First-principles data

At the HSE06 hybrid DFT level, Ta<sub>12</sub>SnAu<sub>3</sub> (space group Fm-3) shows a calculated band gap of 0.0 eV.

According to HSE06 hybrid DFT, a (10-10) film of Pd6InBi2 (about 13 Å thick (on the ordered crystal's own axes), with Ag for the outermost Pd) has a calculated band gap of 0.0 eV.

At the r2SCAN meta-GGA level, CaCu<sub>9</sub>Cd<sub>2</sub> (100) (space group P4/mbm) (4.1 Å thick film) shows a calculated band gap of 0.0 eV.

At the r2SCAN+D3(BJ) level, a sheet of ZrTeS4 (space group P2/m) (2 layers) shows a calculated band gap of 1.3 eV.

According to r2SCAN+SOC, Sc<sub>4</sub>C<sub>2</sub>SbTe (11-20) (space group P-6m2) (6.9 Å thick film) has a calculated band gap of 0.8 eV.

According to HISS, K3OBr (space group P4/mbm) has a calculated band gap of 2.8 eV.

According to r2SCAN meta-GGA, the (001) surface of GdMnO3 (space group Pnma) (10.6 Å film) (remark: not the ground state) has a calculated band gap of 0.0 eV. Experimentally, bulk GdMnO3 (Pnma) has a band gap of 1.2 eV (UV-visible absorption).

At the r2SCAN meta-GGA level, NiCu<sub>2</sub>Al<sub>3</sub> (space group P4/mmm) shows a calculated band gap of 0.0 eV.

At the HSE06 hybrid DFT level, La<sub>6</sub>GaSn<sub>2</sub> (10-10) (space group P-62m) (21.2 Å thick film) shows a calculated band gap of 0.0 eV.

According to r2SCAN meta-GGA, Mg<sub>2</sub>Pb<sub>3</sub>S<sub>3</sub>Se<sub>2</sub> (11-20) (space group R-3m) (4.0 Å thick film) has a calculated band gap of 2.7 eV.

At the HSE06+D3(BJ) level, Ag<sub>2</sub>IrBr<sub>6</sub> (space group R-3) shows a calculated band gap of 0.0 eV.

According to HISS+SOC, a Tl2HgSnTe4(100) slab (space group I-42m, tetragonal) (16.8-Å-thick slab) has a calculated band gap of 1.1 eV.

According to DFT (PBEsol), the (111) surface of Sc2Rh6B (space group Fm-3m) (18.3 Å film) has a calculated band gap of 0.0 eV.

At the HSE03 level, NbPtGe (space group P2<sub>1</sub>/m) shows a calculated band gap of 0.0 eV. Experiment gives NbPtGe (Pnma) a band gap of 0 eV (metallic, no gap).

According to DFT (PBEsol), CaIr<sub>4</sub>Si<sub>2</sub> (space group P4<sub>2</sub>/mnm) has a calculated band gap of 0.0 eV.

At the HSE06 hybrid DFT level, Al<sub>5</sub>P<sub>2</sub>Sb<sub>3</sub> (100) (space group Imm2) (4.2 Å thick film) shows a calculated band gap of 2.3 eV.

According to HSE06 hybrid DFT, TlHBr<sub>2</sub> (100) (space group I4/mcm) (11.0 Å thick film) has a calculated band gap of 3.6 eV.

According to HSE06 hybrid DFT, RbLiBr<sub>2</sub> (100) (space group Immm) (6.4 Å thick film) has a calculated band gap of 4.7 eV.

According to HSE06 hybrid DFT, the (100) surface of BaMg2AuZn (space group I4mm) (9.0 Å film) has a calculated band gap of 0.0 eV.

According to HSE06 hybrid DFT, Ca2Pb4Se3S3 (space group Pmmm) has a calculated band gap of 1.7 eV.

At the TASK level, Cd<sub>2</sub>ZnSeTe<sub>2</sub> (100) (space group I-4m2) (8.8 Å thick film) shows a calculated band gap of 2.5 eV.

According to BEEF-vdW, HfTiAu<sub>8</sub>Zn<sub>6</sub> (space group Cmmm) has a calculated band gap of 0.0 eV.

At the r2SCAN meta-GGA level, SnGePb<sub>6</sub> (space group P-42m) shows a calculated band gap of 0.0 eV.

According to DFT-LDA, CaNiAl (space group Pbcm) has a calculated band gap of 0.0 eV.

At the r2SCAN+rVV10 level, TaVMo<sub>2</sub>O<sub>11</sub> (space group R3m) shows a calculated band gap of 1.7 eV.

At the r2SCAN meta-GGA level, a (100) film of LaTi2Ga4 (about 14 Å thick (on the ordered crystal's own axes), with Al for the outermost Ga) shows a calculated band gap of 0.0 eV.

At the r2SCAN meta-GGA level, HfPd4Au4 (space group I4/mmm) shows a calculated band gap of 0.0 eV.

According to SCAN+rVV10, MgY<sub>2</sub>MnB (space group P4/mmm) has a calculated band gap of 0.0 eV.

At the DFT (PBEsol) level, the (11-20) surface of ZrTa2NbN4 (space group P-6m2) (6.0 Å film) shows a calculated band gap of 0.0 eV.

According to HSE06 hybrid DFT, Sc<sub>2</sub>Au<sub>3</sub>In (space group P-3m1) has a calculated band gap of 0.0 eV.

At the AM05 level, Pb2Sn2S3Te (space group Pmm2) shows a calculated band gap of 0.0 eV.

At the HISS level, the (11-20) surface of Zr2GaN (space group R3m) (4.8 Å film) shows a calculated band gap of 0.0 eV.